First-principles data

CaMnCuGe$_{2}$ (No. 119); r²SCAN; Ca 3d contribution to N(E$_{F}$) in states per eV per Ca atom 0.14; Mn 3d contribution to N(E$_{F}$) in states per eV per Mn atom 0.27; Cu 3d contribution to N(E$_{F}$) in states per eV per Cu atom 0.069; Ge 4s contribution to N(E$_{F}$) in states per eV per Ge atom 0.022; Ge 4p contribution to N(E$_{F}$) in states per eV per Ge atom 0.21
K$_{2}$Nb$_{3}$Br$_{9}$ (No. 12); r2SCAN+rVV10 (remark: elastically unstable); elastic modulus c$_{44}$ -0.5 GPa; elastic modulus c$_{55}$ 8.2 GPa; elastic modulus c$_{66}$ 7.5 GPa; elastic modulus c$_{15}$ 2.3 GPa; elastic modulus c$_{25}$ -1.9 GPa; elastic modulus c$_{35}$ 1.3 GPa
Mg2(Se2O5)(SeO3) (P-1); r²SCAN; electron band mass 5.00 mₑ
Ac2FeCrO6 (P4/mmm); r2SCAN+U; Fe 3d electron count per atom (filled states) 5.6; centre of gravity of the occupied Fe 3d states with respect to the top of the valence band -6.07 eV; Cr 3d electron count per atom (filled states) 4.1; centre of gravity of the occupied Cr 3d states with respect to the top of the valence band -2.23 eV; Ac 6d electron count per atom (filled states) 1.1; centre of gravity of the occupied Ac 6d states with respect to the top of the valence band -3.57 eV
La$_{2}$TaRh$_{3}$Ge$_{4}$ (No. 115); r²SCAN; La 5d contribution to N(E$_{F}$) in states per eV per La atom 0.61; La 4f contribution to N(E$_{F}$) in states per eV per La atom 0.10; Ta 5d contribution to N(E$_{F}$) in states per eV per Ta atom 1.04; Rh 4d contribution to N(E$_{F}$) in states per eV per Rh atom 0.66; Ge 4s contribution to N(E$_{F}$) in states per eV per Ge atom 0.038; Ge 4p contribution to N(E$_{F}$) in states per eV per Ge atom 0.39
TiCo$_{6}$Si$_{6}$ (No. 191); r²SCAN; mean Bader effective charge Q$_{B}$ of Ti 1.43 e; mean Bader effective charge Q$_{B}$ of Co -0.48 e; mean Bader effective charge Q$_{B}$ of Si 0.24 e
NaSeF$_{5}$ (No. 62); r²SCAN; ΔE(VB1–VB2) 0.00 eV
EuLu$_{2}$Se$_{4}$ (No. 62); HSE06; calculated energy band gap 1.74 eV [measured: band gap = 1.7 eV (optical)]